DFT results

In3ScO6 (R3)
functional: MACE-MPA-0 (machine-learned potential)
elastic constant C44: 63.55 GPa

Li2Mg2NP (R3m)
functional: SevenNet-0 (machine-learned potential)
elastic constant C44: 59.18 GPa

In3AlGa2Sb6 (P31m)
functional: PET-OMat-S (machine-learned potential)
elastic constant C44: 18.11 GPa
Poisson's ratio (Hill average): 0.273
Vickers hardness (empirical estimate): 3.214 GPa
longitudinal speed of sound in a polycrystal: 3.639 km/s
transverse speed of sound in a polycrystal: 2.032 km/s
elastic Debye temperature: 209.3 K

Pt (Fm-3m)
functional: PBE
elastic constant C44: 65.58 GPa
measured: C44 = 76.5 GPa (single crystal, 300 K)

Sr2HfZrO6 (P4/m)
functional: MACE-MPA-0+D3(BJ) (machine-learned potential)
elastic constant C44: 91.03 GPa
Poisson's ratio (Hill average): 0.243
longitudinal speed of sound in a polycrystal: 6.605 km/s
transverse speed of sound in a polycrystal: 3.847 km/s
elastic Debye temperature: 527.9 K

Ti4CrFe2Ir (R3m)
functional: SevenNet-0 (machine-learned potential)
elastic constant C44: 45.63 GPa

Mg3Se2Te (P-3m1)
functional: PET-OMat-S (machine-learned potential)
elastic constant C44: 36.36 GPa

MoOs2Al (Fm-3m)
functional: PBE
elastic constant C44: 140.8 GPa
Poisson's ratio (Hill average): 0.319
longitudinal speed of sound in a polycrystal: 5.500 km/s
transverse speed of sound in a polycrystal: 2.838 km/s
elastic Debye temperature: 388.4 K

Cu4HfS4 (I-42m)
functional: PET-OMAD-S (machine-learned potential)
elastic constant C44: 33.38 GPa
Poisson's ratio (Hill average): 0.317
longitudinal speed of sound in a polycrystal: 4.742 km/s
transverse speed of sound in a polycrystal: 2.454 km/s
elastic Debye temperature: 314.2 K

fcc iridium
functional: rSCAN
elastic constant C44: 273.3 GPa
Poisson's ratio (Hill average): 0.241
longitudinal speed of sound in a polycrystal: 5.559 km/s
transverse speed of sound in a polycrystal: 3.245 km/s
elastic Debye temperature: 441.4 K
measured: C44 = 256 GPa (single crystal, 300 K), Poisson's ratio = 0.26, longitudinal speed of sound = 5.38 km/s (298 K), transverse speed of sound = 3050 m/s, or 3.05 km/s (fcc), Debye temperature = 420 K (calorimetric, fit of specific heat)

niobium carbide (NbC) (F-43m)
functional: PBE
elastic constant C44: 72.32 GPa
Poisson's ratio (Hill average): 0.354
longitudinal speed of sound in a polycrystal: 6.959 km/s
transverse speed of sound in a polycrystal: 3.310 km/s
elastic Debye temperature: 456.7 K
measured: NbC (Fm-3m): Poisson's ratio = 0.22 (experiment of Brown et al. 1966); NbC (NaCl type, Fm-3m): Debye temperature = 740 K (from elastic constants)

Hf4S7Se (P3m1)
functional: SevenNet-l3i5+D3(BJ) (machine-learned potential)
elastic constant C44: 12.27 GPa
Poisson's ratio (Hill average): 0.250